Computed values

When Pb₂SnS₂Se (P3m1) is calculated with DFT (r2SCAN), the lowest optical phonon frequency at Γ (imaginary shown as negative) is -32.47 cm^-1. We ran BEEF-vdW on ordered In₀.₇₅Ga₀.₂₅As (P4̄m2) ((110) biaxial strain, ε = +0.75%) (remark: without LO-TO splitting) and found that its ω_max(Γ) is 227 cm^-1. When Ag₂CuAl (Imm2) is calculated with MS-PBEl (remark: doubtful: it includes the strain energy of another functional's geometry), the ΔHf is -0.10 eV/atom. We ran DFT (r2SCAN) on Y2RuCoZn (Imm2) (remark: without LO-TO splitting) and found that its ω_max(Γ) is 224 cm^-1. We ran PBEsol+DMFT on BaPdO₃ (P6₃mc) and found that its max. long-lived d moment (PM state) is 0.027 Bohr magnetons and its maximum equal-time d-shell moment is 1.109 Bohr magnetons. When T′-La2CuO4 (I4/mmm) (+1% biaxial strain in the (001) plane) is calculated with vdW-DF3-opt1, the cell volume per atom is 14.4 A^3/atom. In experiments on unstrained La2CuO4 (Cmce), the volume is 13.58 Å³/atom (diffraction). We ran DFT (PBEsol) on SnO₂ (P3₂21) and found that its lowest optical phonon frequency at Γ (imaginary shown as negative) is 96.12 cm^-1. We ran r2SCAN+SOC on V₂Sn (I4/mmm) and found that its cell volume per atom is 15.7 A^3/atom. We ran DFT (r2SCAN) on Ga2Sc2AlN5 (R3m) and found that its D_calc is 5.442 g/cm3, its mean nearest-neighbor separation is 2.136 Å, its cell parameter a is 3.048 Å, its lattice parameter c is 37.13 Å and its Ga-site bond length averaged over the 6 nearest neighbours is 2.136 Å. When SnPb3STeSe2 (Pmm2) (+1% uniaxial strain along [100]) is calculated with PET-OMat-S (machine-learned potential) (remark: without LO-TO splitting), the ω_max(Γ) is 175 cm^-1. When Lu₃AgO₆ (P1̄) is calculated with DFT (r2SCAN), the cell volume per atom is 12.8 A^3/atom. We ran r2SCAN-L on Sn₂Bi₂STe₄ (P3̄m1) and found that its mh* (harmonic average over directions) is 0.161 mₑ.